La3SbO3 (P-1), Ge substituting for Sb, 1 in 4 | LDA (remark: doubtful: it includes the strain energy of another functional's geometry) | energy of substitution: 1.33 eV
Mg3AgIn12 (P4/mmm), neutral magnesium vacancy (site 1 of 2), cell size N_atoms = 32 | PBEsol | DOS within ~0.4 eV of EF: 0.436 states/eV per atom
Zn2Ga4Se5S3 (Pm) | LDA (remark: doubtful: it includes the strain energy of another functional's geometry) | heat of formation: -0.57 eV per atom
Sr-åkermanite (Sr2MgSi2O7) | evGW@r2SCAN | computed widest gap in the density of states around EF: 7.811 eV | computed energy gap between occupied and unoccupied states: 7.811 eV [measured: optical gap = 7.0 eV (roughly, between 10 K and room temperature, from the excitation spectra of Eu²⁺)]
TaNb2W3Al2 (C2) | SCAN (remark: doubtful: it includes the strain energy of another functional's geometry) | heat of formation: -0.12 eV per atom
SrScHfPt2, slab model of the (100) surface, approximately 9 Å thick, with Ni on the outermost Pt sites | HSE06 (remark: doubtful: this k-mesh is coarse for a metal) | work function φ: 3.12 eV
Ta2WSe4Te2 (P3m1), S substituting for Te (site 1 of 2), 1 in 8 | r2SCAN+rVV10 | cell parameter a: 3.465 angstrom | unit-cell parameter c: 20.67 angstrom | average bond length at the dopant site (3 nearest neighbors): 2.409 angstrom | change in cell volume per atom: -0.805 %
BaAg2Al (P63/mmc) | r²SCAN | computed energy band gap: 0.00 eV
Ca6Pt5Au(001) slab (Immm), 22.0 Å slab | MACE-MPA-0 (machine-learned potential) | E_surf: 0.75 J/m²
K4NaAt5 (R-3m) | r2SCAN+rVV10 | computed lowest direct bandgap: 3.445 eV
PbClBr(010) slab (Pnma), 9.1 Å slab | PBEsol (remark: doubtful: the cell, or its vacuum, may be too small for this result) | E_surf: 0.14 J/m²
WTi3O8 (Immm), (001) surface, 10.0 Å film | PBEsol (remark: doubtful) | work function φ: 4.38 eV
TiCoAl(010) slab (Cmcm), 10.4 Å slab | r²SCAN | mean nearest-neighbour distance: 2.466 angstrom | slab thickness between the outermost nuclei: 8.240 angstrom | shortest nearest-neighbor distance: 2.420 angstrom
In5GaAl2As8 (Pm), neutral indium self-interstitial, 32-atom cell, chemical potentials of the pure elements | LDA (remark: doubtful: it includes the strain energy of another functional's geometry) | E_f: 1.64 eV
TiVO3 (R3c) | r²SCAN | highest spin magnetic moment among all atomic sites: 2.128 μB
epsilon-GaSe, chromium-for-gallium substitution (site 1 of 2), sublattice concentration 1/16 | CAM-B3LYP | computed widest gap in the density of states around EF: 0.572 eV | computed energy gap between occupied and unoccupied states: 0.000 eV | total spin moment per cell: 3 μB | highest spin magnetic moment among all atomic sites: 3.461 μB [measured: undoped GaSe (P-6m2): band gap = 1.99 eV (band-edge photoluminescence peak)]
BiIn3S6 (P21/m) | PET-OMAD-S (machine-learned potential) | heat of formation: -0.53 eV per atom
La4CuZn (P4/mmm), neutral lanthanum on the zinc site, cell size N_atoms = 24 | r²SCAN | DOS within ~0.4 eV of EF: 1.271 states/eV per atom
Sr2TaNbO6 (P4/mmm), neutral niobium on the tantalum site, 40-atom cell, chemical potentials of the pure elements | TM (remark: doubtful: it includes the strain energy of another functional's geometry) | E_f: 0.04 eV
Hf2O (Pnnm), chlorine-for-oxygen substitution, sublattice concentration 1/8 | PBEsol | energy of substitution: 4.74 eV
MnHfF6 (Fm-3m), neutral hafnium self-interstitial, cell size N_atoms = 32 | LDA (remark: doubtful) | computed widest gap in the density of states around EF: 0.476 eV
La8SiSb5Bi2 (I-42d), far pair | HSE06 | DOS within ~0.4 eV of EF: 0.377 states/eV per atom
MgPd4As2 (P1), neutral arsenic vacancy (site 4 of 4), cell size N_atoms = 28 | r²SCAN | DOS within ~0.4 eV of EF: 0.381 states/eV per atom
InGa7Te3Se5 (P3m1), phosphorus-for-selenium substitution (site 3 of 5), sublattice concentration 1/15 | MACE-MPA-0+D3(BJ) (machine-learned potential) | energy of substitution: 1.16 eV
Na2TaVSe4 (P-6m2), iodine-for-selenium substitution (3-fold site), sublattice concentration 1/16 | LC-ωPBE | highest spin magnetic moment among all atomic sites: 2.366 μB
Na2ReI6 (P-31m) | rVV10 (remark: not the ground state) | heat of formation: -0.85 eV per atom
Pt2Au (P-3m1) | WC | computed energy band gap: 0.00 eV
CaZnAs(100) slab (C2/m), 9.8 Å slab | r²SCAN | E_surf: 1.00 J/m²
IrB3(11-20) slab (P-6m2), 8.7 Å slab | r²SCAN | work function φ: 5.55 eV
Sc4HfAl2(10-11) slab (R-3m), 12.3 Å slab | SOGGA (remark: doubtful: it includes the strain energy of another functional's geometry) | E_surf: 1.62 J/m²
chalcopyrite MgSiAs2, ruthenium-for-magnesium substitution, sublattice concentration 1/10 | mTASK | total spin moment per cell: 2.002 μB | highest spin magnetic moment among all atomic sites: 1.388 μB
La4SnSe3(100) slab (I4/mmm), 6.1 Å slab | PBEsol | work function φ: 3.05 eV